bismuth titanate (space group Cc, #9) was studied in r²SCAN, where its shear modulus equals 49 GPa and its Young's modulus equals 122 GPa. Within r²SCAN, the Mg-Ga compound MgGa (space group I4_1/a, #88) is found to have a shear modulus of 23 GPa and a Young's modulus of 61 GPa. Cd4B6O13 (space group I-43m, #217) was studied in r²SCAN, where its shear modulus equals 70 GPa and its Young's modulus equals 187 GPa. NaSc3S4 (sodium scandium sulfide) (space group P6_3/mmc, #194) was studied in r²SCAN, where its shear modulus equals 38 GPa and its Young's modulus equals 98 GPa. cesium tetraperoxotungstate (space group P2_1/c, #14) was studied in r²SCAN+rVV10, where its shear modulus equals 10 GPa and its Young's modulus equals 26 GPa. TiTaC2 (titanium tantalum carbide) (space group P4/mmm, #123) was studied in r²SCAN, where its shear modulus equals 229 GPa and its Young's modulus equals 549 GPa. Within r²SCAN+rVV10, Sr3CdIn6Sn4 (space group Immm) is found to have a shear modulus of 6.6 GPa and a Young's modulus of 18.9 GPa. Within r²SCAN, Hf3Zn3O (space group Fd-3m) is found to have a shear modulus of 88 GPa and a Young's modulus of 219 GPa. Within GGA-PBEsol, the Sr-Sn compound SrSn3 (space group R-3m, #166) is found to have a shear modulus of 20 GPa and a Young's modulus of 51 GPa. BaPd3Si (barium palladium silicide) (space group Imma, #74) was studied in r²SCAN+rVV10, where its shear modulus equals 28 GPa and its Young's modulus equals 77 GPa. Within r²SCAN+rVV10, CrCd16Sn15As24P8 (space group P1, #1) is found to have a shear modulus of 26 GPa and a Young's modulus of 69 GPa. Within r²SCAN+rVV10, Nd2AgSe (neodymium silver selenide) (space group R-3m, #166) is found to have a shear modulus of 25 GPa and a Young's modulus of 67 GPa. Bi3SiS6 (space group P-1) was studied in r²SCAN+rVV10, where its shear modulus equals 15 GPa and its Young's modulus equals 40 GPa. Within r²SCAN, the Hf-Al compound Hf3Al2 (space group P4_2/mnm, #136) is found to have a shear modulus of 76 GPa and a Young's modulus of 188 GPa. Sr3Nb4O12 (strontium niobium oxide) (space group Im-3, #204) was studied in r²SCAN, where its shear modulus equals 106 GPa and its Young's modulus equals 266 GPa. Cd11Zn4AuTe16 (space group I-42m) was studied in r²SCAN+rVV10, where its shear modulus equals 14 GPa and its Young's modulus equals 37 GPa. Within r²SCAN+rVV10, Cu2CdSiSe3S (space group Pmn21) is found to have a shear modulus of 26 GPa and a Young's modulus of 70 GPa. Within r²SCAN, fluorite-type CoSi2 (space group Fm-3m) is found to have a shear modulus of 80 GPa and a Young's modulus of 212 GPa. In experiments on CoSi2 (Fm-3m), the Young's modulus is 160 GPa. Within r²SCAN+rVV10, BaZnAsF (space group P4/nmm) is found to have a shear modulus of 33 GPa and a Young's modulus of 83 GPa. GeSeS (space group I2_12_12_1, #24) was studied in r²SCAN, where its shear modulus equals 15 GPa and its Young's modulus equals 36 GPa. CuZn2(BC4N4)3(CN)4 (space group Cm, #8) was studied in r²SCAN+rVV10, where its shear modulus equals 8 GPa and its Young's modulus equals 22 GPa. Within r²SCAN, Pd3Sb (palladium antimonide) (space group Pmma, #51) is found to have a shear modulus of 25 GPa and a Young's modulus of 70 GPa. Within r²SCAN, iron dititanate (space group C2/c, #15) is found to have a shear modulus of 77 GPa and a Young's modulus of 202 GPa. hexagonal tantalum diboride was studied in GGA-PBEsol, where its shear modulus equals 215 GPa and its Young's modulus equals 527 GPa. Experiment gives TaB2 (P6/mmm) a shear modulus of 228 GPa (powder) and a Young's modulus of 551 GPa.